C6H11NO4 (C2): theory against experiment

Volume. Calculations give 8.11 Å³/atom with r2SCAN+rVV10. Measurements give 8.92 Å³/atom (292 K, diffraction).